Computed values

GaAl$_{3}$P$_{4}$ in P$\bar{4}$3m, No. 215 | GFN1-xTB (tight binding) | volume per atom 21.7 Å³ per atom
Zr$_{2}$HfCN$_{2}$ in Imm2, No. 44, (010) surface plane, 4.6 Å thin film | SevenNet-l3i5 (machine-learned potential) | surface energy σ 1.33 J/m2
NbW in Cmme, (010) surface, 4.5 Å film | DFT (PBEsol) | work function φ 4.59 eV
VTi$_{3}$O$_{8}$ in P1, No. 1, neutral vanadium self-interstitial, relative to the pure elements, supercell of 36 atoms | DFT (PBEsol) | E$_{form}$ -0.24 eV
rhombohedral GeSe, sheet, 1 ML | DFT (PBE) (remark: doubtful) | E$_{vac}$ − E$_{VBM}$ 6.05 eV [experimental value: GeSe (orthorhombic (GeS-type, Pnma)): ionisation energy = 5.47 eV (photoemission)]
alpha-GeTe in R3m, No. 160, (11$\bar{2}$0) surface plane, 8.4 Å thin film | DFT (PBE) | E$_{vac}$ − E$_{VBM}$ 4.75 eV
ThRu2B2 in Fddd, (001) surface, 10.0 Å film | r2SCAN+SOC | density of states within about 0.2 eV of the Fermi energy 0.336 states/eV per atom
niccolite (NiAs), (10$\bar{1}$0) surface plane, 9.4 Å thin film | DFT (r2SCAN) | work function φ 5.01 eV
Sn$_{2}$TiS$_{3}$Se$_{3}$ in R3, No. 146, sheet, 1 ML | PBE+D3(BJ) | cleavage energy 0.36 J/m2
Ge$_{3}$Si in P3m1, No. 156, manganese replacing silicon (Mn$_{\mathrm{Si}}$) (site 2 of 2), 1/8 substitution | DFT-LDA (remark: doubtful: the moment doesn't fit the electron count, so bands are partly filled on this k-mesh) | total spin moment per cell 3.319 μ_B | largest on-site spin moment 3.460 μ_B
Al$_{4}$GaInN$_{6}$ in Cm, No. 8, neutral aluminum monovacancy (V$_{\mathrm{Al}}$) (site 1 of 4), relative to the pure elements, supercell of 24 atoms | DFT (r2SCAN) | E$_{form}$ 9.55 eV
pyrite-type PtSb$_{2}$, (001) surface plane, 6.5 Å thin film | DFT (PBE) (remark: doubtful: the gap is so narrow that the bands may be crossed or inverted) | theoretical min. direct gap 0.274 eV [experimental value: bulk PtSb2 (Pa-3): smallest direct gap = 0.4 eV]
Pt$_{2}$Mo in Immm, No. 71, (010) surface plane, 3.9 Å thin film | DFT (PBE) | work function φ 5.56 eV
FeCo in Cmmm, No. 65, (100) surface plane, 8.3 Å thin film | DFT (PBEsol) | work function φ 4.21 eV
NbYO$_{4}$ in P2/c, No. 13, (001) surface plane, 8.0 Å thin film | HSE06@PBE | conduction band minimum below the vacuum level 2.88 eV
AlWN$_{2}$ in P3m1, No. 156, (11$\bar{2}$0) surface plane, 4.5 Å thin film | DFT (PBEsol) | surface energy σ 1.78 J/m2
CuSnO2 in P4mm, sheet, 1 layer | DFT (PBE) (remark: doubtful: it includes the strain energy of another functional's geometry) | formation energy -0.75 eV per atom
GeSi$_{2}$C$_{2}$Sn in P3m1, No. 156, bismuth replacing tin (Bi$_{\mathrm{Sn}}$) (site 2 of 2), doped with 16.7% bismuth | DFT (r2SCAN) | a 3.511 Å | cell parameter along the c axis 17.78 Å | mean distance between the dopant and its 4 nearest neighbours 2.383 Å | change in average atomic volume 1.609 %
TiHfGe$_{2}$Si$_{2}$ in F222, No. 22, (110) surface plane, 8.7 Å thin film | DFT (r2SCAN) (remark: doubtful: it includes the strain energy of another functional's geometry) | surface energy σ 1.90 J/m2
PbS, sheet | revTPSS | conduction band minimum below the vacuum level 2.69 eV
BaGe$_{5}$ in Imma, No. 74, arsenic replacing germanium (As$_{\mathrm{Ge}}$) (site 1 of 3), doped with 5% arsenic | DFT (PBEsol) | a 4.904 Å | unit-cell parameter b 8.246 Å | cell parameter along the c axis 13.55 Å | mean distance between the dopant and its 4 nearest neighbours 2.653 Å | change in average atomic volume 0.461 %
Pd$_{2}$GeSi in Pmc2$_{1}$, No. 26, (010) surface plane, 18.8 Å thin film | PET-OMAD-S (machine-learned potential) | surface energy σ 1.65 J/m2
MnCoF4, (100) film, about 10 Å thick ({110} on the underlying tetragonal axes), with Cl for the outermost F | DFT (PBEsol) | magnetic moment 1.29 μB per atom
A-type Sc$_{2}$O$_{3}$, (0001) surface plane, 11.1 Å thin film | PW91 (remark: doubtful: it includes the strain energy of another functional's geometry) | surface energy σ 0.34 J/m2
GeSb$_{2}$Te$_{4}$ in R3m, No. 160, neutral antimony monovacancy (V$_{\mathrm{Sb}}$) (site 2 of 2), calculated in a cell of 28 atoms | TPSS | theoretical largest gap near E$_{F}$ 0.297 eV | theoretical occupied-unoccupied gap 0.000 eV
B$_{4}$N$_{3}$P in Cm, No. 8, (010) surface plane, 4.1 Å thin film | MS2 | E$_{vac}$ − E$_{VBM}$ 6.26 eV
Ru, (0001) film, about 13 Å thick, with Fe for the outermost Ru | DFT (PBEsol) | separation of the outermost nuclei along the surface normal 10.39 Å
Al2AsP in P3m1, neutral Al interstitial, 48-atom cell, from the pure elements | MACE-MPA-0 (machine-learned potential) | E$_{form}$ 2.33 eV
Bi2Sb2Se3Te3 in Cm, (010) surface, 4.2 Å film | HSE06@PBE | conduction band minimum below the vacuum level 3.25 eV
MoCrCN in P3m1, No. 156 | DFT (PBE) (remark: doubtful) | lowest q = 0 optical phonon frequency ν$_{opt}$ (minus sign if imaginary) 222.4 cm^-1
Sc2AlN3 in P-3m1, Si substituting for N (next to 3 Al and 3 Sc), 16.7% Si | DFT (PBE) | theoretical occupied-unoccupied gap 0.000 eV
Zr$_{3}$HfO$_{8}$ in I$\bar{4}$2m, No. 121, yttrium replacing zirconium (Y$_{\mathrm{Zr}}$) (site 2 of 2), doped with 8.33% yttrium | DFT (r2SCAN) | total spin moment per cell 0.998 μ_B | largest on-site spin moment 0.056 μ_B